Simulation summary

We ran PBEsol on MnGeP2 in I-42d (remark: in its own antiferromagnetic order) and found that its net magnetization is 0.00 Bohr magnetons per atom. When β-Ge3N4 in P63/m is calculated with SCAN, the a is 8.052 Å and the unit-cell parameter c is 3.084 Å. In experiments on it, a = 8.028, c = 3.077 Å (β). We ran r²SCANh on half-Heusler TiCoSb and found that its mean atomic volume is 16.5 A^3/atom. When galenobismutite (PbBi2S4) is calculated with r2SCAN, the mean atomic volume is 26.1 A^3/atom. Experimentally, it has a volume of 25.19 Å³/atom (diffraction). When TlInP2Se6 in P-1 is calculated with HSE06, corrected for spin-orbit coupling (remark: it relaxed far from the starting structure), the theoretical smallest direct gap is 2.47 eV. When WAl4 in Cm, No. 8 is calculated with r²SCAN+rVV10, corrected for spin-orbit coupling, the ΔEf is -0.13 eV/atom. When skutterudite IrAs3 is calculated with revPBE+D3, the c33 is 281 GPa, the c44 is 85.1 GPa and the c66 is 85.1 GPa. We ran PBE on huntite-type GdFe3(BO3)4 and found that its aggregate shear modulus is 48.9 GPa, its polycrystalline Young's modulus E is 133 GPa, its orientation-averaged Poisson's ratio is 0.358, its c11 is 286 GPa, its c12 is 166 GPa and its c13 is 93.6 GPa. When modified-fluorite RuO2 is calculated with PBE+D3, the spin magnetic moment μS on the ruthenium atom is 0.00 μ_B. When Cr2AlC MAX phase is calculated with RPBE, the c33 is 339 GPa, the c44 is 121 GPa and the c66 is 132 GPa. We ran vdW-DF-cx on γ-CuBr in F-43m and found that its theoretical bandgap is 0.46 eV. In the lab, it shows a band gap of 3.08 eV (direct). When hexagonal Ce3Al is calculated with PBE+D3, the ΔEf is -0.12 eV/atom. When it is measured, the formation enthalpy is -22 kcal/mol (298 K). We ran r²SCAN+rVV10 on Ba2YCu3O7 in Pmmm and found that its energy of cohesion is 5.29 eV/atom. We ran PBE0 on wolframite-type MgWO4 in P2/c and found that its theoretical bandgap is 5.72 eV. Measurements on it find a band gap of 4.06 eV (wolframite, direct, optical absorption). When zinc-blende CdS in F-43m is calculated with LDA, the c33 is 81.5 GPa, the c44 is 27.7 GPa and the c66 is 27.7 GPa. We ran BLYP on spinel ZnCr2S4 and found that its theoretical bandgap is 0.98 eV. We ran HSE06 on ZrGeTe4 in Cmc21 and found that its a is 3.998 Å, its b-axis length is 16.848 Å and its unit-cell parameter c is 11.014 Å. Measurements on ZrGeTe4 (Cmc21) find a = 3.979, b = 15.93, c = 10.996 Å (150 K, diffraction, on the paper's own axes). When phenakite (Be2SiO4) is calculated with PBE0, the mean atomic volume is 8.8 A^3/atom. In the lab, Be2SiO4 (R-3) shows a volume of 8.82 Å³/atom (diffraction). When c-Si is calculated with OFR2, the c33 is 162 GPa, the c44 is 79.2 GPa and the c66 is 79.2 GPa. When it is measured, the C33 is 166.1 GPa (single crystal, sample axes, axes 1 and 2 not cube axes, laser ultrasonics group velocity) and the C44 is 79.2 GPa (diamond, single crystal). We ran r²SCAN+D3 on B1 SrTe and found that its ΔEf is -2.06 eV/atom. When InBr in Cmcm, No. 63 is calculated with HSE06+D3, the a is 4.451 Å, the b-axis length is 12.124 Å and the unit-cell parameter c is 4.545 Å. Experiment gives it a = 4.46, b = 12.39, c = 4.73 Å (diffraction, on the paper's own axes). When α-MnSO4 is calculated with PBEsol, the mean atomic volume is 12.0 A^3/atom. In the lab, it shows a volume of 12.09 Å³/atom (diffraction). When B2 YMg in Pm-3m is calculated with vdW-DF2, the ΔEf is -0.11 eV/atom. When it is measured, the formation enthalpy is -25.2 kJ/mol (powder). When zircon-type YAsO4 (geometry: r2SCAN) is calculated with DD-RSH-CAM with spin-orbit coupling, the theoretical smallest direct gap is 8.15 eV.